Simulation summary

Calculations on rutile PdF2 with PBE yield an electronic density of states near the Fermi level (within about 0.2 eV) of 0.818 states/eV per atom.
With WC, we obtain for TaMo3N4 (#164) an electronic density of states near the Fermi level (within about 0.2 eV) of 0.369 states/eV per atom.
With PBEsol, we obtain for Ag2CuSn (#31) (+1.6% equibiaxial strain in (100)) an electronic density of states near the Fermi level (within about 0.2 eV) of 0.279 states/eV per atom, an E_strain of 2.820 meV atom⁻¹ and an average in-plane stress (tensile positive) of 1.759 GPa.
With PW91, we obtain for CoNiGeSi (#4) an electronic density of states near the Fermi level (within about 0.2 eV) of 0.447 states/eV per atom.
Calculations on TaAl2 (#225) with AM05 yield an electronic density of states near the Fermi level (within about 0.2 eV) of 1.039 states/eV per atom and a Fermi velocity averaged over the Fermi surface of 3.768 10⁵ m/s.
Calculations on HfWCSi (#160) with r2SCAN yield an electronic density of states near the Fermi level (within about 0.2 eV) of 0.234 states/eV per atom and a Fermi velocity averaged over the Fermi surface of 3.717 10⁵ m/s.
Calculations on PbHgSeTe (#160) with AM05 (remark: doubtful) yield an electronic density of states near the Fermi level (within about 0.2 eV) of 0.172 states/eV per atom.
Calculations on B2 FeCo (Pm-3m) with PBE yield an electronic density of states near the Fermi level (within about 0.2 eV) of 0.720 states/eV per atom, a Fermi velocity averaged over the Fermi surface of 3.878 10⁵ m/s, a spin polarization near the Fermi level of -56.55 % and a maximum site-projected spin moment of 2.750 μB. In the lab, it shows an ordered moment of 3.05 μB (ordered CsCl type, for Fe, approximate).
Calculations on WNbSe4 (#187) with PBE+D3(BJ) yield an electronic density of states near the Fermi level (within about 0.2 eV) of 0.462 states/eV per atom.
With RPBE, we obtain for LaPbAlNbO6 (#216) an electronic density of states near the Fermi level (within about 0.2 eV) of 0.532 states/eV per atom.
Calculations on TiVGe2Si2 (#22) with PBEsol yield an electronic density of states near the Fermi level (within about 0.2 eV) of 0.352 states/eV per atom.
Calculations on FeMn2Pt (#47) with PBEsol (remark: not the ground state; doubtful) yield an electronic density of states near the Fermi level (within about 0.2 eV) of 1.041 states/eV per atom, a Fermi velocity averaged over the Fermi surface of 2.976 10⁵ m/s, a spin polarization near the Fermi level of 39.37 % and a maximum site-projected spin moment of 1.386 μB.
With LDA, we obtain for L10 FeNi (#123) an electronic density of states near the Fermi level (within about 0.2 eV) of 0.663 states/eV per atom, a Fermi velocity averaged over the Fermi surface of 4.421 10⁵ m/s, a spin polarization near the Fermi level of -30.01 % and a maximum site-projected spin moment of 2.482 μB. Experiment gives FeNi (alloy, Fm-3m) an ordered moment of 2.6 μB (for Fe, neutron diffuse scattering).
With optB86b-vdW, we obtain for C15 ZrMo2 an electronic density of states near the Fermi level (within about 0.2 eV) of 0.562 states/eV per atom.
With r2SCAN, we obtain for ordered Hf0.4Ti0.6N (#12) ((001) biaxial strain, ε∥ = +2%, ε⊥ = 0) an electronic density of states near the Fermi level (within about 0.2 eV) of 0.420 states/eV per atom, an E_strain of 16.22 meV atom⁻¹ and an average in-plane stress (tensile positive) of 12.27 GPa.
Calculations on ordered Hf0.25Ti0.75 (#187) with PBEsol yield an electronic density of states near the Fermi level (within about 0.2 eV) of 1.034 states/eV per atom and a Fermi velocity averaged over the Fermi surface of 2.506 10⁵ m/s.